DFT results

Task: estimate the r2SCAN with semicore states result for an O atom (bonded to 1 In and 3 Zn at 1.95 to 2.20 Å) in amorphous 5:1:6 indium-gallium-zinc oxide (pristine structure from quench run 4) (remark: such values missed their lab check; a learned potential made the glass).
Answer: quadrupole coupling C_Q of ¹⁷O 3.94 MHz

Task: estimate the ωB97X-D3(BJ) result for the gas-phase protolysis NiCp2 + HI → NiCpI + CpH.
Answer: activation entropy at 298 K and 1 bar (from separated reactants, triplet path) -130.7 J/(mol K) and zero-point contribution to the activation enthalpy (from separated reactants, triplet path) 0.7 kJ/mol

Q: What does ωB97M-V/SMD//B3LYP-D4 give for the fifth intermediate in the aqueous cleavage of the Si-N bond of Si(NHSiH3)3-NH2 (a cluster model of silicon nitride) by water (helped by H3PO4) (3 further explicit waters, etchant at 1 mol/L, associative path; at this point: adduct)?
A: The Si-N Wiberg bond order (bond to the leaving group) is 0.42, the intrinsic atomic orbital charge on the central Si is 1.73 e, the intrinsic atomic orbital charge on the leaving N is -0.76 e and the Si-O Wiberg bond order (new bond) is 0.72.

Q: What does hybrid DFT (HSE06) give for N_O in amorphous In-Ga-Zn-O (In:Ga:Zn = 1:4:1) (O site, originally CN = 3 with r(O–Ga) = 1.80, 1.81, 2.03 Å) (remark: a learned potential made the glass; not checked against measurements, and a related check on crystals missed; one site in one model)?
A: The reaction energy of filling the O vacancy (negative if favourable) (from ½N2, charge 0 when empty and -1 when filled, Fermi level at the conduction band minimum) is 1.03 eV and the reaction energy of filling the O vacancy (negative if favourable) (from ½N2, charge +2 when empty and -1 when filled, Fermi level at the conduction band minimum) is -1.24 eV.

Q: What does r2SCAN+rVV10 give for a bilayer of H-MoSTe (S-Mo-Te from the bottom) on WSe2 in AbA AbA stacking (sites lettered from the bottom, anions in capitals, strained to a common lattice) (remark: not checked against measurements)?
A: The energy relative to AbA BcB stacking is 81.77 meV per unit cell, the interlayer spacing between the facing atomic planes is 3.768 Å and the electrostatic potential step (vacuum above minus below) is 1446.5 mV.

Task: estimate the DFT (r2SCAN) result for the 12 O atoms (those within 4 Å of the defect) at interstitial H (charge -1; as H on metal; nearest metals Ga at 1.6 Å, Ga at 2.1 Å, Ga at 2.9 Å, Zn at 3.1 Å and Zn at 3.2 Å) in gallium zinc oxide (amorphous, 2 Ga per 1 Zn) (remark: not checked against measurements; a learned potential made the glass; usually not the lowest form at this charge; includes a lasting rearrangement of the glass; without the cell's charged background, about 0.2 eV higher per unit of positive charge).
Answer: mean initial-state O 1s binding-energy shift (relative to the same atoms without the defect) -0.14 eV

Q: What does HSE06 on r2SCAN+rVV10 geometries give for zinc blende AlN with Sc on 58.3% of the cation sites (stress-free, one quasi-random Sc28Al20N48 cell) (remark: this method missed its lab check)?
A: The calculated band gap (counting any defect levels) is 3.78 eV.

Task: estimate the r2SCAN+rVV10 with HSE06 band edges result for an interstitial Ni atom in 2H-MoS$_{2}$ (best-case growth conditions for incorporation, μ_Ni = 0 eV with the elemental standard state as zero) (remark: a lower state may be missing; the defect may not keep this charge in a larger cell; not checked against measurements).
Answer: formation energy with Fermi level at valence band top (charge +2) 0.62 eV

Q: What does hybrid DFT (HSE06) give for interstitial Mg in HfSiO4 in I41/amd (remark: a lower state may be missing; the carriers may be the host's own; the host's gap may be too narrow; this method missed its lab check)?
A: The transition level above valence band (+2/0) is 5.37 eV and the transition level below conduction band (+2/0) is 1.84 eV.

Q: What does r2SCAN-D4//ωB97X-D3(BJ) give for the gas-phase ion-pair formation e⁻ + W(O)Me → WO⁺ + CH3⁻ + e⁻ (remark: not checked against measurements)?
A: The thermochemical threshold energy at 0 K is 10.71 eV.

Task: estimate the ωB97M-V/C-PCM//B3LYP-D4 result for Si(SiH$_{3}$)(OH)$_{2}$-SiH$_{3}$ + OH⁻ + N(CH$_{3}$)$_{4}$⁺ (aqueous Si–Si cleavage, Si cluster model) (associative mechanism, 3 additional explicit waters, preformed etchant complex at 1 mol/L) (remark: this method missed its lab check).
Answer: Gibbs energy of the reactant complex relative to the separated reactants (25 °C) -35.3 kJ/mol, Gibbs energy of the first transition state relative to the separated reactants (Si-O forms, 25 °C) 16.7 kJ/mol, Gibbs energy of the first intermediate relative to the separated reactants (adduct, 25 °C) -1.3 kJ/mol, Gibbs energy of the second intermediate relative to the separated reactants (with the bond broken and a new group on the center, 25 °C) -36.7 kJ/mol, Gibbs energy of the third transition state relative to the separated reactants (H transfer, 25 °C) -36.9 kJ/mol and Gibbs energy of the product complex relative to the separated reactants (25 °C) -137.4 kJ/mol

Q: What does HSE06 (partly with r2SCAN force constants) + T-matrix and Boltzmann transport give for a vacant B lattice site in cubic BAs (charge state -3, free-carrier scattering neglected, defect concentration 1 × 10²⁰ cm⁻³, T = 300 K, RTA) (remark: the same calculation in r2SCAN missed its lab check on dopants that give free carriers; from a small supercell, whose images affect the defect strongly; a lower structure may have been missed; this charge state may not be the stable one)?
A: The phonon frequency (below which 50% of the heat is carried) is 1.9 THz and the phonon mean free path (below which 50% of the heat is carried) is 760 nm.

Experiment gives LuRhGe (Pnma) a = 6.736, b = 4.216, c = 7.493 Å (diffraction, on the paper's own axes).
Task: estimate the DFT (r2SCAN) result for orthorhombic LuRhGe in Pnma (cell setting with b < a < c).
Answer: lattice constant a 6.752 Å, lattice constant b 4.219 Å and lattice constant c 7.492 Å

Task: estimate the PBEsol ΔSCF on r2SCAN+rVV10 geometries result for a surface O atom (bonded to 3 Hf, and to Zr of the adsorbate; 0.4 Å below the adsorbate-free surface's top heavy atom) beside intact adsorbed ZrCl4 on clean monoclinic HfO$_{2}$(-111) surface (coverage 0.76 × 10¹⁴ cm⁻²) (remark: its lab check passed, but had no case like this; partly dissociated, with a bond stretched by over 18%).
Answer: core-level O 1s binding energy (from the vacuum level of the adsorbate-free surface, calibrated to one measured line) 535.81 eV and core-level O 1s binding-energy shift (relative to the substrate's own line) 0.16 eV

Task: estimate the PBE0-D3(BJ)//ωB97X-D3(BJ) result for the gas-phase reaction Al(CH3CH(CH3)O)(CH3)2 + Si(O)(OSiH3)3 → Al(CH3CH(CH2)O)(CH3)2 + Si(OH)(OSiH3)3 (second reactant: a molecular model of a non-bridging oxygen, which is an Si-O radical; surface modeled: silica) (remark: not checked against measurements; the pair has a much lower bound form, so the molecule may stay on the site instead).
Answer: reaction enthalpy at 298 K -79.7 kJ/mol

Task: estimate the ωB97X-D3(BJ) result for an intermediate in the gas-phase ligand-exchange reaction Al(CH$_{3}$)$_{2}$Cl + AlH$_{3}$ → AlH(CH$_{3}$)$_{2}$ + AlH$_{2}$Cl (on the singlet surface, new bonds made with the old ones still present).
Answer: Al-Cl distance (bond that the reaction forms) 2.28 Å and Al-Cl Mayer bond order (bond that the reaction forms) 0.66

Task: estimate the LAK on r2SCAN geometries result for an O atom (bonded to 4 In at 2.05 to 2.25 Å) in amorphous In-Ga-Zn oxide (In:Ga:Zn = 4:1:1) (defect-free, quenched sample 4) (remark: such values missed their lab check; a learned potential made the glass).
Answer: quadrupole coupling C_Q of ¹⁷O -1.92 MHz

Task: estimate the harmonic transition-state theory on RPBE//rev-vdW-DF2 result for hydrogen atom transfer from adsorbed SiHN(C(CH$_{3}$)(NCH(CH$_{3}$)$_{2}$))(CH(CH$_{3}$)$_{2}$) to the Cu(111) surface leaving adsorbed SiN(C(CH$_{3}$)(NCH(CH$_{3}$)$_{2}$))(CH(CH$_{3}$)$_{2}$).
Answer: log10 of the forward rate constant in s⁻¹ (200 °C) 10.5, log10 of the forward rate constant in s⁻¹ (300 °C) 11.0, log10 of the forward rate constant in s⁻¹ (400 °C) 11.4 and log10 of the backward rate constant in s⁻¹ (300 °C, per site at unit coverages) 9.3

Q: What does rev-vdW-DF2//r2SCAN+rVV10 give for the reaction Ru(tmm)(CO)3 → Ru(tmm)(CO)2* + CO* (Ru(tmm)(CO)3 = tricarbonyl(trimethylenemethane)ruthenium) at a full inhibitor layer of acetylacetone (enol) (bound by Hacac → C5H7O2* + ½ H2; 2.5 per nm²) on bare Ru(0001) slab (surface cell area 1.57 nm²) (remark: not checked against measurements; the inhibitors move aside, over an unknown barrier)?
A: The reaction energy (from the separated reactants to the adsorbed products) is -2.07 eV.

Task: estimate the a mean-field microkinetic model on r2SCAN+rVV10//rev-vdW-DF2 (worse than guessing on published processes) result for thermal ALD of TiSi2 on Si-terminated C49-TiSi2(021) (axes a < c < b) from TiBr4, then SiH2Cl2 (doses: 10 Pa for 2 s then 100 Pa for 10 s, with 5 s purges) (remark: this model missed its lab check; etching; that may be false, as this functional puts deposition too far uphill).
Answer: net Si growth per cycle (400 °C) -0.44 atoms/nm² and net Ti growth per cycle (400 °C) -0.22 atoms/nm²

Task: estimate the hybrid DFT (HSE06) result for Zr on Al's site in alpha-Al2O3 in R-3c (charge 0, spin 1/2, about C1 symmetry).
Answer: net spin on all the Al atoms 0.04 electrons, net spin on all the O atoms 0.26 electrons and net spin on all the Zr atoms 0.70 electrons

Q: What does DFT (PBEsol) give for hexagonal YAuSi in P6$_{3}$/mmc (structure optimized with r2SCAN)?
A: The ballistic conductance per area (across the (0001) plane) is 0.441 ×10¹⁵ S/m², the ballistic conductance per area (across the (10-10) plane) is 0.370 ×10¹⁵ S/m², the ballistic conductance per area (across the (11-20) plane) is 0.364 ×10¹⁵ S/m² and the ballistic conductance per area (across the (10-11) plane) is 0.385 ×10¹⁵ S/m².

Task: estimate the DFT (LDA) result for (Ca, Si)-codoped w-AlN with Ca on 8.33% and Si on 8.33% of cation sites ((0001) epitaxial film, -3% biaxial strain, alloy modeled by one Al$_{40}$Ca$_{4}$Si$_{4}$N$_{48}$ SQS, polarization reversal of 48 formula units along the lowest path found without constraints) (remark: not checked against measurements).
Answer: switching barrier 91.5 meV per formula unit

Q: What does hybrid DFT (HSE06) give for an interstitial W atom in α-SnO (remark: a lower state may be missing; this method missed its lab check)?
A: The highest stable charge is 1 e and the lowest stable charge is 0.00 e.